DFT results

trigonal Cd3STe2 (P3m1)
functional: DFT (PBEsol)
mean atomic volume: 30.9 A^3/atom

tetragonal UNBr (P4/nmm)
functional: HSE06+D3(BJ)
mean atomic volume: 19.8 A^3/atom
expt.: volume = 20.61 Å³/atom (diffraction)

hexagonal SnSi2 (P6/mmm)
functional: PET-OMat-S (machine-learned potential)
remark: doubtful: it relaxed to a cell whose proportions differ from the given one's by over 8%
mean atomic volume: 20.9 A^3/atom

rhombohedral PdCo3GeSi3 (R3), at 10 GPa
functional: DFT (r2SCAN)
mean atomic volume: 11.3 A^3/atom